Simulation summary

zincblende BP, -2.4% [001] uniaxial strain by HSE06 => theoretical band gap 1.54 eV; vs observed: unstrained BP (zinc blende, F-43m): band gap = 2.0 eV
cubic SrTe (space group No. 216) by GW (G0W0 from r2SCAN) => theoretical band gap 4.33 eV; vs observed: SrTe (Fm-3m): smallest direct gap = 3.6 eV (optical spectroscopy)
tetragonal MgRhNi2C (space group No. 123), at the lattice parameters of MgCoNi2C by OFR2 => theoretical band gap 0.00 eV
Sc2CuIn (space group P4/mmm) by r2SCAN => theoretical band gap 0.00 eV
Zn2STe (space group R3m) by M06-SX => theoretical band gap 1.31 eV; vs observed: ZnS0.5Te0.5 (alloy): band gap = 2.36 eV
Cd2ZnSSe2 (space group Imm2) by HISS+SOC => theoretical band gap 2.13 eV
tetragonal LaPdZn2Si (space group No. 107) by optB88-vdW => theoretical band gap 0.00 eV
tetragonal KLi2PS4 (space group No. 121) by r2SCAN => theoretical band gap 2.81 eV
orthorhombic MnTe (space group No. 36), under biaxial strain of +1.2% in the (100) plane by AM05+U => theoretical band gap 2.04 eV; vs observed: unstrained MnTe (NiAs type, P63/mmc): band gap = 1.27 eV
tetragonal Fe5Ni (space group No. 123), +1.5% [001] uniaxial strain by LDA+SOC (remark: not the ground state) => theoretical band gap 0.00 eV
monoclinic KBr2 (space group No. 12), under biaxial strain of +1.5% in the (100) plane by PBEsol => theoretical band gap 2.16 eV
tetragonal Ca2TeF2 (space group No. 139) by HSE06 => theoretical band gap 2.30 eV
rhombohedral Pb3Sn2S2Se3 (space group No. 160), under biaxial strain of -0.5% in the (11-20) plane by HSE06 => theoretical band gap 0.26 eV
orthorhombic ordered Ag2AuTa0.5Nb0.5Se2S2 (space group No. 25) by r2SCAN => theoretical band gap 1.44 eV
TbAgTe2 (space group P-421m), at 1 GPa by HSEsol (remark: doubtful) => theoretical band gap 1.48 eV
rhombohedral ordered PbS0.2Se0.8 (space group No. 160), at the lattice parameters of Hg5SSe4 by optB86b-vdW (remark: doubtful: the gap is so narrow that the bands may be crossed or inverted) => theoretical band gap 0.13 eV
orthorhombic Al3B2As5 (space group No. 44), at the lattice parameters of Ga3B2As5 by HSEsol => theoretical band gap 1.25 eV
rock-salt NaBr (space group Fm-3m) by rev-vdW-DF2 => theoretical band gap 4.04 eV; vs observed: band gap = 7.1 eV
rhombohedral AlBN2 (space group No. 160), ε = +1.6% along [0001], all other strain components zero by HSE06 => theoretical band gap 4.42 eV
NaYW2O8 (space group I-4) by r2SCAN0 => theoretical band gap 6.64 eV
tetragonal ordered AlP0.25As0.25Sb0.5 (space group No. 121) by HSE06 => theoretical band gap 1.30 eV
CaCdPH (space group R-3m) by HSE06 => theoretical band gap 1.76 eV
tetragonal La3Ga2 (space group No. 139), ε_biax = +3% in the (001) plane, all other strains zero by HSE06 => theoretical band gap 0.00 eV
Mg2CdTe3 (space group Cmc21) by PBEsol => theoretical band gap 1.83 eV
monoclinic LaScTa2O8 (space group No. 5), under biaxial strain of -3% in the (100) plane by GW (G0W0 from HSE06) => theoretical band gap 5.94 eV
tetragonal Y3Cu (space group No. 123) by r2SCAN => theoretical band gap 0.00 eV
monoclinic ordered Mg0.75Zn0.25O (space group No. 12), under biaxial strain of -1.6% in the (010) plane by HSE06 => theoretical band gap 5.30 eV
orthorhombic ordered W2Al0.75Ga0.25 (space group No. 71) by r2SCAN => theoretical band gap 0.00 eV
rhombohedral KSr2InBr6 (space group No. 146) by B1WC => theoretical band gap 4.49 eV
Ag2ZnSiS4 (space group Pmn21) by PBEsol+D3 => theoretical band gap 1.61 eV; vs observed: Ag2ZnSiS4 (monoclinic, Pc): band gap = 3.28 eV (direct)
orthorhombic MnGa (space group No. 63) by HSE06 => theoretical band gap 0.00 eV
hexagonal VMo3N4 (space group No. 187), +1.2% [0001]/[1-100] shear strain by r2SCAN => theoretical band gap 0.00 eV